{"formula": "10H-zinc sulfide", "case": "-3% [11-20] uniaxial strain", "xc": "PET-OMat-S (machine-learned potential)", "cell volume per atom [Å3/atom]": 19.9, "lab value": "unstrained ZnS (10-layer polytype, P63mc): volume 19.76 Å³/atom (diffraction)"}